DFT results

Q: What does r2SCAN+rVV10 give for RbPbAuS2 (Cmme)?
A: The hole eff. mass (b direction) is 0.75 m_e, the effective mass of holes in the a direction is 1.5 m_e and the m*_h,∥c is 2.0 m_e.

Task: estimate the r2SCAN+rVV10 result for C7H8N2O3S (P-1).
Answer: C24 -1.4 GPa, C25 2.3 GPa, C26 -11.1 GPa, C34 3.4 GPa, C35 7.4 GPa and C36 -2.9 GPa

Q: What does DFT (r2SCAN) give for ZnRu2O6 (P42/mnm)?
A: The atomic volume is 10.6 Å³ per atom.

Q: What does DFT (r2SCAN) give for Mn5GaSe8 (F-43m)?
A: The g(E_F) is 0.32 per eV per atom.

Q: What does DFT (r2SCAN) give for the 119Sn Mössbauer spectrum of Li2ZrSnSe4 (P2/m)?
A: The Sn isomer shift δ (vs. CaSnO3 or SnO2) is 3.67 mm/s, the quadrupole splitting ΔE_Q of Sn is -0.18 mm/s, the zz component of the Sn electric-field-gradient tensor in its principal axis system is 2.21 ×10²¹ V/m² and the asymmetry parameter of the electric field gradient at Sn is 0.10.

Q: What does DFT (r2SCAN) give for Rb2Ag4S3 (C2/m)?
A: The bulk-to-shear modulus ratio is 2.66, the longitudinal sound velocity is 3.20 km/s, the sound velocity v_T (shear mode) is 1.60 km/s, the v_m is 1.80 km/s, the T_D is 185 K and the minimal lattice thermal conductivity (k_min) is 0.43 W m⁻¹ K⁻¹.

Q: What does DFT (r2SCAN) give for Nb3Rh2Pt (P4/mmm)?
A: The lightness (L*) is 84, the CIE a* is -2, the CIE 1976 b* coordinate is 4 and the CIELAB chroma C* is 5.

Q: What does DFT (r2SCAN) give for lanthanum triiodide (LaI3) (Cmcm)?
A: The r2SCAN gap without SOC is 2.19 eV.
In experiments on it, the band gap is 3.3 eV.

Q: What does r2SCAN+rVV10 give for Rb2Hg2SnTe4 (C2/m)?
A: The nearest-neighbour bond length d(Hg–Te) is 2.76 Å, the nearest-neighbour bond length d(Sn–Te) is 3.21 Å and the nearest-neighbour bond length d(Rb–Te) is 3.74 Å.

Task: estimate the DFT (r2SCAN) result for CaY2AgAu2Al3 (Amm2).
Answer: nearest-neighbour bond length d(Ag–Al) 2.71 Å, nearest-neighbour bond length d(Au–Al) 2.78 Å, nearest-neighbour bond length d(Ca–Ag) 3.00 Å and nearest-neighbour bond length d(Y–Au) 3.01 Å

Task: estimate the DFT (r2SCAN) result for Ca2Mg12Pd7 (P-6).
Answer: E_form -0.51 eV per atom

Q: What does DFT (r2SCAN) give for Rh4Zn2AlSn (P4/mmm)?
A: The modulus of elasticity in shear is 95.5 GPa, the tensile modulus is 247 GPa, the ν is 0.29, the ρ_calc is 10.2 g cm⁻³, the bulk modulus is 200 GPa and the A^U is 0.09.